First-principles data

BiP5 (Cm, monoclinic) was studied in rev-vdW-DF2, where its V/N equals 21.2 Å³ per atom.
As measured, unstrained SiO2 (P3221) has a volume of 12.56 Å³/atom (298 K, diffraction). Within DFT (PBEsol), alpha-quartz SiO2 (P3221) (+1% uniaxial strain along [0001]) is found to have a V/N of 12.9 Å³ per atom.